Simulation summary

* NaSbF6 (Fm-3m), -1.5% uniaxial strain along [111]: TPSS (remark: doubtful) harmonic average of the effective mass of holes over crystal directions 5.554 mₑ
* Al2GaPAs2 (Cm, no. 8): GGA-PBEsol harmonic average of the effective mass of holes over crystal directions 0.224 mₑ, Hill-averaged shear modulus G_H 42.85 GPa, Young's modulus (Voigt–Reuss–Hill average) 108.2 GPa, polycrystalline Poisson's ratio ν (Hill average) 0.263, calculated Vickers hardness (empirical relation) 6.470 GPa
* O3-CoNaO2 (R-3m, no. 166): GGA-PBEsol harmonic average of the effective mass of holes over crystal directions 4.268 mₑ
* LiInO2 (I41/amd), +2% biaxial strain in the (001) plane: GGA-PBE (remark: doubtful) harmonic average of the effective mass of holes over crystal directions 1.397 mₑ
* AlB2N3 (I-4m2, no. 119), +1.6% (001) biaxial strain: PBE+D3(BJ) harmonic average of the effective mass of holes over crystal directions 0.829 mₑ
* AlBN2 (P3m1, no. 156), uniaxial strain ε = -2.25% along [1-100]: r²SCAN harmonic average of the effective mass of holes over crystal directions 0.833 mₑ
* rhombohedral TiBaO3, uniaxial strain ε = -1.5% along [0001]: LDA harmonic average of the effective mass of holes over crystal directions 1.151 mₑ, E_strain 2.678 meV/atom, σ (uniaxial, tension positive) -4.409 GPa
* AlScN2 (R3m, no. 160), +1% axial strain along [1-100] at fixed cross-section: GGA-PBE (remark: doubtful) harmonic average of the effective mass of holes over crystal directions 2.213 mₑ
* anatase (TiO2): GGA-PBE harmonic average of the effective mass of holes over crystal directions 1.489 mₑ [observed: hole mass = 0.8 m_e (anatase)]
* 3C-SiC (F-43m, no. 216), at a pressure of 6 GPa: GFN1-xTB (tight binding) harmonic average of the effective mass of holes over crystal directions 0.728 mₑ [observed: SiC (3C, F-43m) at ambient pressure: hole mass = 0.45 m_e]
* Li2CN2 (I4/mmm, no. 139), +1.5% (001) biaxial strain: r²SCAN harmonic average of the effective mass of holes over crystal directions 1.151 mₑ, E_strain 1.049 meV/atom, mean in-plane stress σ_∥ (positive = tensile) 0.987 GPa
* PbBa3Se4 (Pm-3m, no. 221): GGA-PBEsol (remark: doubtful) harmonic average of the effective mass of holes over crystal directions 0.225 mₑ, maximum phonon frequency at Γ (simulation cell) 134.9 cm⁻¹
* cubic perovskite HgCsF3 (Pm-3m, no. 221): WC (remark: doubtful) harmonic average of the effective mass of holes over crystal directions 0.818 mₑ
* zinc-blende GaP (F-43m, no. 216), +1.5% biaxial strain in (001), no Poisson relaxation: GGA-PBEsol harmonic average of the effective mass of holes over crystal directions 0.190 mₑ, E_strain 5.193 meV/atom, mean in-plane stress σ_∥ (positive = tensile) 2.727 GPa [observed: unstrained GaP (F-43m): hole mass = 0.6 m_e (weighted average)]
* zinc-blende GaSb, at a pressure of 3 GPa: GGA-PBEsol harmonic average of the effective mass of holes over crystal directions 0.056 mₑ, Hill-averaged shear modulus G_H 33.01 GPa, Young's modulus (Voigt–Reuss–Hill average) 84.98 GPa, elastic stiffness constant C11 96.60 GPa, elastic stiffness constant C12 51.63 GPa [observed: GaSb (F-43m) at ambient pressure: hole mass = 0.06 m_e (smallest effective mass), shear modulus = 34.2 GPa (isotropic average of measured elastic constants), C11 = 88.39 GPa (298 K, ultrasonic wave velocities), C12 = 40.33 GPa (single crystal, 293 K, ultrasonic); GaSb (zincblende, F-43m) at ambient pressure: Young's modulus = 88 GPa (isotropic polycrystal average)]
* BN (F-43m), at 4 GPa: PBE+D3 harmonic average of the effective mass of holes over crystal directions 0.522 mₑ
* NaRb3Br4 (Pm-3m, no. 221): PBE+D4 harmonic average of the effective mass of holes over crystal directions 1.367 mₑ
* Al2InPAs2 (I-4m2, no. 119), +1.5% biaxial strain in (001), no Poisson relaxation: GGA-PBEsol harmonic average of the effective mass of holes over crystal directions 0.186 mₑ, E_strain 5.062 meV/atom, mean in-plane stress σ_∥ (positive = tensile) 2.243 GPa
* HfNiGe (F-43m), -2.4% biaxial strain in the (001) plane: LDA (VWN) harmonic average of the effective mass of holes over crystal directions 0.527 mₑ
* rutile HfO2 (P4_2/mnm, no. 136): GGA-PBEsol harmonic average of the effective mass of holes over crystal directions 1.941 mₑ, Hill-averaged shear modulus G_H 105.9 GPa, Young's modulus (Voigt–Reuss–Hill average) 275.3 GPa, elastic stiffness constant C11 283.3 GPa, elastic stiffness constant C12 202.3 GPa, elastic stiffness constant C13 157.3 GPa [observed: HfO2 (P21/c): shear modulus = 109.2 GPa (powder, sonic resonance at room temperature); HfO2 (phase not stated): Young's modulus = 220 GPa]
* CuAu-ordered GaInP2 (P-4m2, no. 115): GGA-PBE harmonic average of the effective mass of holes over crystal directions 0.142 mₑ
* HfSnO4 (Cmmm, no. 65): r²SCAN harmonic average of the effective mass of holes over crystal directions 1.667 mₑ
* FeP2 (Pnnm, no. 58), at the lattice parameters of RuP2: GGA-PBE (remark: doubtful: the gap is so narrow that the bands may be inverted) harmonic average of the effective mass of holes over crystal directions 2.386 mₑ
* AlB2N2P (I-4m2, no. 119), uniaxial strain ε = -3.6% along [100]: GGA-PBEsol harmonic average of the effective mass of holes over crystal directions 0.315 mₑ, E_strain 17.18 meV/atom, σ (uniaxial, tension positive) -16.76 GPa